compound & space group & method & remark & volume per atom [Å³ per atom] & measured \\
\hline
ordered Ti₂ZnAl₀.₅Ga₂.₅ & Cm & r2SCAN meta-GGA & - & 15.2 & - \\
ZrGeO4 & I41/amd & HSE06 hybrid DFT & - & 11.7 & ZrGeO4 (I41/a): volume = 10.41 Å³/atom (diffraction) \\
Cr3Rh4 & C2/m & MACE-MPA-0 (machine-learned potential) & - & 13.4 & - \\
digallium pentatelluride (Ga₂Te₅) & Cmc2₁ & r2SCAN+D3(BJ) & - & 32.3 & - \\
PbGe₃STe₃ & Cm & DFT-LDA & - & 25.8 & - \\
Na₂Pb₂S₃ & C2/m & GAM & - & 30.6 & - \\
In₅AlAs₂P₄ & P1 & PET-OMAD-S (machine-learned potential) & - & 25.4 & - \\
Zr₃Ti₃GaSb₂ & P6̄2m & DFT (PBEsol) & - & 19.4 & - \\
ordered ScHf₀.₅Zr₁.₅Zn₃ & I4mm & HSE06 hybrid DFT & - & 18.5 & - \\
Sc2IrNi2Pt & C2/m & DFT-LDA & - & 14.5 & - \\
Ag₃Br₃Cl₂ & Cm & PET-OMat-S (machine-learned potential) & - & 29.5 & - \\
ordered LaCuAl₀.₅Ga₂.₅ & Amm2 & MACE-MPA-0 (machine-learned potential) & - & 19.7 & - \\
Rb₂LiAlH₆ & Fm3̄m & DFT (PBEsol) & - & 12.7 & - \\
BaPtAuAsSb & P4/nmm & r2SCAN meta-GGA & - & 23.7 & - \\
Sc₆PtSe₅ & C2/m & r2SCAN meta-GGA & - & 20.8 & - \\
ZrRh₃Ge₂ & P6₃/mmc & vdW-DF3-opt1 & - & 15.2 & - \\
Sr₆PtBi₂ & P6̄2m & PET-OMat-S (machine-learned potential) & - & 37.2 & - \\
Cs5KS6 & Amm2 & DFT (PBEsol) & - & 36.8 & - \\
Ti₂TaNi & P4/mmm & DFT (PBEsol) & doubtful: it relaxed to a cell whose proportions differ from the given one's by over 8% & 15.1 & - \\
ordered Mg₀.₅Hg₀.₅Te₀.₇₅Se₀.₂₅ & Pm & DFT (PBEsol) & - & 32.1 & - \\
CsScS₂ & R3m & DFT (PBEsol) & - & 24.9 & - \\
Pd₂Cu₅ & C2/m & DFT (PBEsol) & - & 12.4 & - \\
YInI6 & C2 & HSE06+D3 & - & 43.4 & - \\
Nb₂PtAl₃ & P6₃/mmc & r2SCAN meta-GGA & - & 15.6 & - \\